Calculated properties

Formula & Symmetry & System & Theory & Remark & Result & measured \\
\hline
Ba2CuNi3P8 & P-4m2 & - & HSE06 hybrid DFT & doubtful: it includes the strain energy of another functional's geometry & energy of formation -0.68 eV/atom & - \\
ZrMnGe & I4/mmm & uniaxial strain ∥ [001]: +2.25% & DFT-LDA & - & net moment 0.49 μB/atom & - \\
In2Au4BiSb & Amm2 & -1.6% uniaxial strain along [010] & DFT (PBEsol) & - & volume 21.7 Å³/atom & - \\
ε-W2C & - & uniaxial strain ∥ [0001]: -0.8% & r2SCAN meta-GGA & - & volume 12.5 Å³/atom & - \\
CTe2 & P42/mnm & pressurized to 2 GPa & r2SCAN+D3(BJ)-ATM & - & volume 31.0 Å³/atom & - \\
Cs-I & - & - & r2SCAN meta-GGA & - & density of states within about 0.2 eV of the Fermi level 1.181 states/eV per atom; mean Fermi velocity 6.152 10⁵ m/s; shear modulus (Hill average) 0.65 GPa; Young's modulus (Hill average) 1.76 GPa; elastic constant C11 2.17 GPa; elastic constant C12 1.67 GPa & shear modulus 0.66 GPa (bcc), Young's modulus 1.75 GPa (bcc), C11 2.47 GPa (bcc), C12 2.06 GPa (cubic, single crystal, 78 K) \\
Sc3CoPt2 & P4/mmm & at 12 GPa & DFT-LDA & doubtful & net moment 0.01 μB/atom & - \\
PbH3Br & Cmc21 & at 7.5 GPa & rev-vdW-DF2 & doubtful & hole mass (harmonic mean over directions) 0.649 m_e & - \\
SiGe4 & R-3m & pressurized to 3 GPa & WC & - & computed smallest direct gap 0.330 eV & Si0.2Ge0.8 (hexagonal (lonsdaleite, 2H) random alloy, P63/mmc): band gap 0.57 eV (nanostructure, 4 K, photoluminescence) \\
Mn3Sn & Fm-3m & -4.5% uniaxial strain along [001] & HSE06 hybrid DFT & not the ground state; doubtful & energy relative to the unstrained cell -0.792 meV/atom; uniaxial stress, positive in tension -0.127 GPa & - \\
Ir4Zn3Sn & I4/mmm & - & r2SCAN meta-GGA & - & computed band gap 0.00 eV & - \\
β-Zn2V2O7 & C2/m & - & PBEsol+DMFT & - & largest lasting moment of a d shell in the paramagnet 0.000 μB; largest instantaneous moment of a d shell 1.468 μB & - \\
Si3GeC4 & Amm2 & - & DFT-LDA & - & volume 11.0 Å³/atom & - \\
LiFeHfZrO6 & R3 & - & r2SCAN meta-GGA & - & net moment 0.50 μB/atom & - \\
Ba3PbSn2O9 & P-3m1 & - & MACE-MPA-0 (machine-learned potential) & - & bulk modulus 124 GPa & - \\
vacancy-ordered double perovskite Cs2SnCl6 & Fm-3m & - & DFT (PBEsol) & - & lattice constant a 10.33 Å; density 3.603 g/cm³; mean distance to the nearest neighbour 2.716 Å & a = 10.37 Å (K2PtCl6 type (J1_1)) \\
Ti2CrN & P63/mmc & - & optPBE-vdW & - & net moment 0.51 μB/atom & - \\
CrIr2Co & Pmmn & - & DFT (PBEsol) & - & density of states within about 0.2 eV of the Fermi level 0.935 states/eV per atom & - \\
Pb2MgZnTe4 & Pm & - & PET-MAD-S 1.6 (machine-learned potential) & - & volume 38.0 Å³/atom & - \\
MnFe3Co3 & Fmm2 & uniaxial strain ∥ [010]: -1.2% & PBEsol+DMFT & - & largest lasting moment of a d shell in the paramagnet 2.758 μB; largest instantaneous moment of a d shell 3.168 μB & - \\
Pd3Te8 & R-3 & - & MS0 & - & density of states within about 0.4 eV of the Fermi level 0.484 states/eV per atom & - \\
Cu6In2BiSb & P-6m2 & - & OFR2 & doubtful: the k-mesh, or the interpolation on it, may be too coarse & density of states within about 0.2 eV of the Fermi level 0.425 states/eV per atom & - \\
Mn6NiBi2 & P-62m & (10-10) plane strained biaxially by -3% & HSE03 & - & net moment 0.04 μB/atom & - \\
C2H6Cl5TaS & Cmc21 & - & DFT-LDA & - & computed smallest direct gap 2.303 eV & - \\
Cd2SnGeAs4 & I-42m & - & HSE06 hybrid DFT & doubtful: it includes the strain energy of another functional's geometry & energy of formation -0.14 eV/atom & - \\
Al4As3Sb & R3m & uniaxial strain ∥ [0001]: -2% & PET-OMat-S (machine-learned potential) & - & volume 24.8 Å³/atom & - \\
TaNb2BiO10 & Cm & pressurized to 8 GPa & r2SCAN meta-GGA & - & volume 12.7 Å³/atom & - \\
WSI4 & P-1 & - & rev-vdW-DF2 & - & computed band gap 0.51 eV & - \\
NaSbO3 & Cmcm & uniaxial strain ∥ [010]: -1% & r2SCAN meta-GGA & - & volume 11.3 Å³/atom & unstrained NaSbO3 (R-3): volume 12.92 Å³/atom (diffraction) \\
Na3NpO4 & Fmmm & - & DFT (PBEsol) & - & energy of formation -2.25 eV/atom & - \\
HgBr & I4/mmm & - & r2SCAN+D3(BJ) & - & hole mass (harmonic mean over directions) 0.763 m_e & - \\
BaIn2B2O7 & Cmcm & using the BaGa2B2O7 cell parameters & HSEsol & - & computed band gap 4.60 eV & - \\